Computed values

crystal & symmetry & method & calculated bandgap energy [eV] & lab value \\
\hline
ZnAl2SnAs4 & I-4 & DD-RSH-CAM with spin-orbit coupling & 1.5 & - \\
Na$_{4}$I$_{3}$Br & #221 & r2SCAN+rVV10 & 4.5 & - \\
PtHf$_{2}$Se$_{4}$S$_{2}$ & #156 & HSE06 & 1.1 & - \\
MgGa$_{2}$Te$_{4}$ & #121 & HSE06 & 1.4 & - \\
TaO(PO4) & Cc & GW (G₀W₀@r2SCAN) & 6.1 & - \\
Sb$_{2}$O$_{3}$ & #45 & r2SCAN & 2.5 & Sb2O3 (phase not stated): band gap = 4.2 eV \\
CdO & Fm-3m & HSE06 & 0.9 & optical gap = 2.3 eV (direct) \\
PtSnS & #29 & HSE06 & 1.1 & - \\
Ti$_{3}$N$_{2}$ & #71 & PBEsol & 0.0 & - \\
KMn$_{2}$AuP$_{2}$ & #107 & HSE06 & 1.2 & - \\
YNi$_{3}$Be$_{2}$ & #191 & r2SCAN+rVV10 & 0.0 & - \\
RhBO$_{3}$ & #15 & GW (G₀W₀@r2SCAN) & 2.5 & - \\
PuCo$_{3}$B$_{2}$ & #191 & r2SCAN & 0.0 & - \\
Li$_{4}$SrP$_{2}$ & #166 & HSE06 & 1.6 & - \\
CaZnTi2O6 & R3 & r2SCAN & 3.4 & - \\
chalcopyrite CuGaTe$_{2}$ & - & HSE06 & 1.3 & band gap = 1.24 eV (chalcopyrite) \\
Cs$_{2}$SiAsP & #2 & r2SCAN+rVV10 & 1.5 & - \\
K$_{2}$AgBi & #63 & HSE06 & 1.2 & - \\
NaReP2 & P63/mmc & HSE06 & 1.5 & - \\
Rb$_{3}$AsSe$_{4}$ & #161 & PBEsol & 1.2 & - \\
KLiHgS$_{2}$ & #156 & DD-RSH-CAM with spin-orbit coupling & 2.4 & - \\
Na$_{2}$AuBi & #194 & HSE06 & 0.0 & - \\
Cs2CrSnCl6 & I4/mmm & HSE06 & 1.0 & - \\
CdSb$_{2}$O$_{6}$ & #162 & DD-r2SCANH with spin-orbit coupling & 4.8 & band gap = 3.48 eV (powder, diffuse reflectance) \\